Calculated properties

| Compound | Space group | Case | Theory | Remark | Result | experiment |
|---|---|---|---|---|---|---|
| Ta₂N | #129 | - | r2SCAN | - | bulk modulus 287 GPa | Ta2N (phase not stated): bulk modulus = 360 GPa |
| MgK₂S₂ | #72 | - | QSGW with the vertex | - | band gap by QSGW with the vertex 5.32 eV; least direct gap by QSGW with the vertex 5.59 eV | - |
| BiRhBa (1 0 0) surface | #12 | - | the study of adsorption in BEEF-vdW (on RPBE's structures) | - | spread of the adsorption energy of C over BEEF-vdW's ensemble 0.32 eV; spread of the adsorption energy of CH3 over BEEF-vdW's ensemble 0.15 eV; spread of the adsorption energy of C less that of CH3 over BEEF-vdW's ensemble 0.31 eV | - |
| CuMn₆P₇O₂₄ | #11 | - | r2SCAN+U | - | bulk modulus 94 GPa | - |
| SnPdCa (2 0 1) surface | #62 | - | r2SCAN | - | surface energy 0.96 J/m2 | - |
| AlAsO₃ | #148 | - | r2SCAN+rVV10 | - | bulk modulus 57 GPa | - |
| Ga₃PdNd (0 0 1) surface | #119 | - | RPBE | - | adsorption energy of C by RPBE 2.80 eV | - |
| GaZr₄N₂ (1 3 0) surface | #63 | - | RPBE | on (130), with the saddle 0.47 eV below the gas | barrier to splitting gaseous N2 in RPBE 0.00 eV | - |
| TaCaO₂N | #33 | - | HSE06 | - | calculated least direct gap 3.11 eV | TaCaO2N (perovskite, Pnma): band gap = 2.4 eV |
| Sc₄SiS₃ | #139 | - | r2SCAN | - | bulk modulus 97 GPa | - |
| Be₁₆TiGe₇Si₈P₃₂ | #82 | - | r2SCANh | - | calculated band gap 1.77 eV | - |
| ordered Ba₁.₇₅Ca₀.₂₅NbVO₆ | #8 | - | r2SCAN+U | - | volume 13.1 Å³/atom | - |
| MgSb₂O₆ | #162 | - | HSE06 | - | calculated band gap 4.27 eV | MgSb2O6 (P42/mnm): optical gap = 4.3 eV (powder, optical) |
| IrFe₃Sc₂ | #194 | - | r2SCAN | - | formation energy -0.44 eV/atom | - |
| InCd₂AgS₄ | #8 | - | r2SCAN+rVV10 | - | density 4.85 g/cm³; energy above competing phases 27 meV/atom; cohesive energy 3.23 eV/atom | - |
| ordered AgMg₀.₁₂₅Zn₁.₈₇₅BO₄ | #82 | - | r2SCANh | - | formation energy -1.70 eV/atom | - |
| GaBe₂Hf₂ | #127 | - | r2SCAN | - | volume 14.9 Å³/atom | - |
| Pb₂K₂Te₃ (1 1 0) surface | #62 | - | r2SCAN+rVV10 | - | surface energy 0.33 J/m2 | - |
| As2Te2S | R-3m | - | r2SCAN with spin-orbit coupling | - | inversion energy by r2SCAN (negative if inverted) 0.60 eV | - |
| Sn₃Mg₂O₈ | #186 | - | r2SCAN | - | volume 12.1 Å³/atom | - |
| RhAs2 | P21/c | (100) surface | r2SCAN+rVV10 | - | semilocal electron affinity 4.72 eV; semilocal ionisation energy 5.13 eV | - |
| ordered Mg₀.₅Zn₀.₅Se | #115 | - | HSE06 | - | calculated least direct gap 2.94 eV; calculated band gap with spin-orbit coupling 2.80 eV | - |
| ordered Sc₀.₂₅Ga₀.₇₅N | #8 | - | r2SCAN+rVV10 | - | bulk modulus 181 GPa | - |
| Ga₂BaSb₂ | #62 | zinc interstitial | the study of a defect (r2SCAN+rVV10, against HSE06's band edges) | - | defect's formation energy in mid-gap, under the growth that favours it 1.40 eV; interstitial's formation energy in mid-gap, from its element 1.35 eV | - |
| RaAg2GeS4 | I-42m | (100) surface | r2SCAN | perhaps lowered by a distortion | surface energy 0.33 J/m2 | - |
| Ni₇Li₅O₁₂ (1 1 2) surface | #1 | - | r2SCAN | - | adsorption energy of whole H2 in r2SCAN -0.11 eV | - |
| IrRu₇O₁₆ | #71 | - | r2SCAN | - | density 7.62 g/cm³; energy above competing phases 0 meV/atom; cohesive energy 5.19 eV/atom; states at Fermi level 0.35 per eV per atom | - |
| Zn3Cr3O8 | R-3m | - | HSE06 | - | calculated band gap 0.00 eV | - |
| Cr₃B₂ (2 0 1) surface | #127 | - | r2SCAN | - | adsorption energy of F by r2SCAN -1.418 eV | - |
| Ga₂Te₃ | #9 | - | the study of doping limits (r2SCAN, against HSE06's band edges) | - | n-type doping limit below the conduction-band bottom 0.17 eV; p-type doping limit above the valence-band top -0.18 eV; lower doping limit -0.18 eV | - |
| NH₄PbCl₃ | #33 | spin polarization neglected | r2SCAN+rVV10 | - | calculated band gap 4.28 eV | - |
| Ga₂Au₂La (1 0 0) surface | #129 | - | r2SCAN | - | surface energy 1.10 J/m2 | - |